Benchmark for Pt3In2 (P63/mmc)

Lattice constant c. Calculations give 13.7 Å with PBEsol and 13.84 Å with r²SCAN. Measurements give 13.692 Å (hexagonal Pt3Tl2 type, 300 K, x-ray powder diffraction).

Debye temperature. Calculations give 264 K with r²SCAN. In the lab it is 254 K (hexagonal Pt3Tl2 type, ceramic, calorimetric, low-temperature heat capacity).

Band gap. Calculations give 0.00 eV with r2SCAN+rVV10, 0.00 eV with revPBE, 0.00 eV with PBEsol, 0.00 eV with rev-vdW-DF2, 0.00 eV with OFR2, 0.00 eV with PW91, 0.00 eV with r²SCAN, 0.00 eV with LDA, 0.00 eV with LAK, 0.00 eV with MS1 and 0.00 eV with PBE. Experiment gives 0 eV (a metal, no gap).

Lattice constant a. Calculations give 5.612 Å with r²SCAN and 5.576 Å with PBEsol. Measurements give 5.576 Å (hexagonal Pt3Tl2 type, 300 K, x-ray powder diffraction).